Calculated properties

Ba3V2O8 (space group R-3m) | HSE06 | calculated direct band gap 5.56 eV; vs measured: band gap = 3.8 eV (powder, diffuse reflectance)
GaSn₂O₃(BO₃) (space group P2₁/c) | r²SCAN+rVV10 | net magnetic moment μ 0.00 Bohr magnetons per atom
MgCr₂ZrTe₅ (space group Cm) | r²SCAN+rVV10 | V/N 25.9 Å³/atom
CaMgGe (space group Pnma) | r²SCAN | density 3.28 g/cm³ | cohesion energy 3.22 eV atom⁻¹
Ca2PtGeP4 (space group P1) | r²SCAN | density 4.66 g/cm³ | E_hull (compound itself excluded from the hull) 61 meV/atom | cohesion energy 4.30 eV atom⁻¹
Nd₂Tb₄O₈(O₂) (space group P-1) | r²SCAN | formation enthalpy -3.52 eV atom⁻¹
Ta₂Co₃Ni(10-14) (space group R-3m) | r²SCAN | specific surface energy 2.83 J m-2
ZnMoF₅ (space group I-4) | r²SCAN+U | formation enthalpy -2.65 eV atom⁻¹
Cr₂Ru₂O₁₁ (space group R32) | r²SCAN+U+rVV10 | B0 34 GPa
CaIn₂Sb₂ (space group R-3m) | r²SCAN+rVV10 | B0 44 GPa
Fr₂KSb (space group Pmn2₁) | r²SCAN+rVV10 | density 5.49 g/cm³
Ba2CuTe3 (space group Pnma) | r²SCAN | density 5.66 g/cm³ | E_hull (compound itself excluded from the hull) 77 meV/atom | cohesion energy 3.83 eV atom⁻¹ | Fermi-level density of states 0.70 per eV per atom
Ti5SiSb2 (space group Cmcm) | r²SCAN | density 6.00 g/cm³ | E_hull (compound itself excluded from the hull) 67 meV/atom | cohesion energy 4.78 eV atom⁻¹ | Fermi-level density of states 0.70 per eV per atom
MnTaNb2S6 (space group Cmc21) | r²SCAN+rVV10 | maximum local moment m_max 4.02 μB | saturation magnetisation μ_0M_s 0.00 T | Fermi-level spin polarization magnitude 0.00 % | energy gain of the FM state over the most stable alternative spin configuration -6 meV per magnetic atom
NaF (space group F-43m) | r²SCAN | formation enthalpy -2.81 eV atom⁻¹; vs measured: NaF (rock-salt, Fm-3m): formation enthalpy = -136 kcal/mol
Y₇Ge (space group P6₃/mmc) | r²SCAN (remark: the magnetic order is undecided) | maximum local moment m_max 0.37 μB | saturation magnetisation μ_0M_s 0.06 T | Fermi-level spin polarization magnitude 0.00 % | energy gain of the FM state over the most stable alternative spin configuration -1 meV per magnetic atom
Ti₄ON₃ (space group Pm-3m) | r²SCAN | formation enthalpy -2.10 eV atom⁻¹
MnCoRhAs (space group F-43m) | r²SCAN | V/N 13.2 Å³/atom
ZrIrBi (space group F-43m) | derived from the RPA on a second structure type (on r²SCAN's orbitals) | magnitude of the RPA energy difference from the ZrBeSi-type phase 415 meV/atom
Mn₃SnC (space group Pm-3m) | r²SCAN | V/N 13.7 Å³/atom
NiAlO2 (space group P21/m), (100) surface | r²SCAN+U | ionization potential 4.66 eV
Ni12AlO26 (space group R-3), double counting: following, bands: r2scan, kelvin: 600 | r²SCAN+DMFT at 600 K | share of the density of states projected onto magnetic ions at the poorer gap edge in dynamical mean-field theory (0 if there is no gap or a wide band sets it) 0.00 %
V₃PdSb₄ (space group Cmcm), double counting: fixed, bands: r2scan, kelvin: 600 | r²SCAN+DMFT at 600 K with a fixed double counting | share of the density of states projected onto magnetic ions at the poorer gap edge in dynamical mean-field theory (0 if there is no gap or a wide band sets it) 0.00 %
Ru₃P₄ (space group P-6m2) | r²SCAN+rVV10 | formation enthalpy -0.38 eV atom⁻¹